cubic perovskite PbSnO3, at 4 GPa, started as Pm-3m / PBE / calculated min. direct gap 2.481 eV [measured: PbSnO3 (Fd-3m) at ambient pressure: band gap = 2.8 eV (powder, UV-vis diffuse reflectance)]
Ba3ZrTi2O9 (P4/mmm), +4.5% shear strain between [100] and [001] / PBEsol / calculated min. direct gap 1.806 eV
α-PbO2-type SnO2 (Pbcn) / HSE06 / calculated min. direct gap 3.020 eV [measured: SnO2 (Pbcn): band gap = 3.74 eV (film, optical transmission)]
CsKHfF6 (P3m1), +2.4% biaxial strain in the (0001) plane / PBE / calculated min. direct gap 6.942 eV